Computed values

MgAlGaO4 (#74) was studied in SG4, where its θD from elastic constants equals 689.1 K.
Neutral antisite Se on the Te sublattice (site 4 of 5) in InSb3SeTe5 (#160) (supercell size: 40 atoms, reference: pure elements) was studied in PBEsol+D3(BJ) (remark: doubtful: it includes the strain energy of another functional's geometry), where its energy of formation equals -0.04 eV.
Nb2WSiGe5 (C2) was studied in DFT (r2SCAN), where its DOS within ~0.4 eV of EF equals 0.317 states/eV per atom, its GH equals 127.6 GPa, its isotropic Young's modulus in the Voigt–Reuss–Hill (VRH) scheme equals 306.3 GPa, its alloy formation enthalpy from the C222 parent compounds Nb2WSi6 and Nb2WGe6 equals 11.54 meV atom⁻¹, its Poisson's ratio νH in the Hill approximation equals 0.200 and its polycrystalline longitudinal elastic wave velocity vl equals 6.129 km s⁻¹.
Within WC, Cl substituting for C in Al4CO4 (Cmc21) (1 in 4) is found to have a computed largest gap near EF of 1.353 eV and a computed ε(lowest unoccupied) − ε(highest occupied) of 0.438 eV.
The (11-20) surface of Hf4GaAsN2 (P-6m2) (8.2 Å film) was studied in DFT (r2SCAN), where its average distance from each atom to its closest neighbor equals 2.309 Å, its distance between the top and bottom atomic planes of the slab equals 7.529 Å and its minimum distance between any two atoms equals 2.124 Å.
Nb4ZnSnC2 (#187) was studied in N12, where its DOS within ~0.2 eV of EF equals 0.513 states/eV per atom.
Hf9In2Ga25 (I4/mmm) (far pair) was studied in r²SCAN+SOC, where its DOS within ~0.4 eV of EF equals 0.253 states/eV per atom.
Sc4FeIn3 (#123) was studied in r²SCAN+rVV10, where its DOS within ~0.4 eV of EF equals 0.628 states/eV per atom, its spin polarization around the Fermi energy equals -36.44 % and its maximum local spin moment equals 2.379 Bohr magnetons.
Within HSE06+D3(BJ), a Cr substitutional on Ag in AgNCO (#63) (12.5% Cr doping) (remark: doubtful) is found to have a computed largest gap near EF of 1.058 eV. When undoped AgNCO (Cmcm) is measured, the optical gap is 4.0 eV (optical).
Within DFT-PBEsol, neutral antisite Hf on the Zr sublattice (site 1 of 2) in ordered Hf0.6Zr0.4N (#8) (calculated in a cell of 30 atoms) is found to have an average displacement of first-nearest-neighbor atoms away from the defect site of -0.032 Å and a maximum displacement of a host atom from its unrelaxed position of 0.035 Å.
Within DFT (LDA), NaBaSrO6I (#216) is found to have a cell volume per atom of 13.3 Å3/atom.
Within HISS+SOC, Rh2B (001) (#58) (thickness t = 4.7 Å) is found to have a computed E_gap of 0.00 eV.
HfTa4C5 (110) (#87) (thickness t = 10.0 Å) was studied in DFT (LDA), where its vacuum work function equals 3.88 eV.
A free-standing 2D crystal of HfSTe (#10) (1 monolayer) was studied in HSE06+D3(BJ), where its computed E_gap equals 0.00 eV.
Within MACE-MPA-0 (machine-learned potential), V3Co7 (#12) is found to have a bulk modulus B0 of 212 GPa.
A S substitutional on B in HfB2 (#164) (1 out of 36) was studied in DFT-PBEsol, where its substitution energy equals 4.69 eV.
Within DFT (r2SCAN), an Au substitutional on P in Ag3PSe4 (#31) (1 out of 4) is found to have a doped-site bond distance d_avg, averaged over the 4 nearest neighbours of 2.516 Å and a relative change in volume per atom of -0.371 %.
Within optB88-vdW, a free-standing 2D crystal of InRhF6 (#12) (1 monolayer) is found to have an orientationally averaged effective hole mass (harmonic average) of 4.674 m_e.
Within hybrid DFT (HSE06), a Cu substitutional on Cd (site 6 of 7) in Cd7S2Te5 (#160) (1 out of 21) (remark: doubtful: the k-mesh, or the interpolation on it, may be too coarse) is found to have a computed largest gap near EF of 0.910 eV.
Within r²SCAN+D3(BJ), a neutral S monovacancy (next to 3 Sb and 3 Sr) in Sr3Sb2S4Te2 (#166) (supercell size: 33 atoms, reference: pure elements) is found to have an energy of formation of 2.92 eV.
A free-standing 2D crystal of V2O5 (#12) (2 layers thick) was studied in HSE06+D3, where its average distance from each atom to its closest neighbor equals 1.678 Å, its separation of the outermost nuclei along the surface normal equals 8.764 Å and its average interlayer spacing equals 4.599 Å.
A neutral C monovacancy (site 1 of 4) in Hf6TiC7 (#166) (calculated in a cell of 42 atoms) was studied in r²SCAN+SOC, where its DOS within ~0.4 eV of EF equals 0.152 states/eV per atom.
Within optPBE-vdW, a free-standing 2D crystal of VTe3 (#11) (2 layers thick) is found to have an energy of cleavage of 0.44 J m-2.
Within r²SCAN+rVV10, Ge3SSeTe (Cm) is found to have a CBM effective mass of 0.15 m_e.